KBaBi (space group No. 62) was studied in HSE, where its calculated direct band gap equals 0.83 eV, its ρ equals 4.94 g/cm³ and its E_hull (compound itself excluded from the hull) equals 36 meV/atom.
Pb2GeCl6 (space group P21/c) was studied in HSE, where its calculated direct band gap equals 4.52 eV.
Within HSE, BaTeO3 (space group P21/m) is found to have a calculated direct band gap of 3.88 eV and a calculated Eg^SOC of 3.84 eV. As measured, it has a smallest direct gap of 3.8 eV (powder, diffuse reflectance) and a band gap of 3.7 eV (powder, diffuse reflectance).
Within HSE, Cs2Rb3AgSb2 (space group No. 160) is found to have a calculated direct band gap of 1.88 eV and a calculated Eg^SOC of 1.43 eV.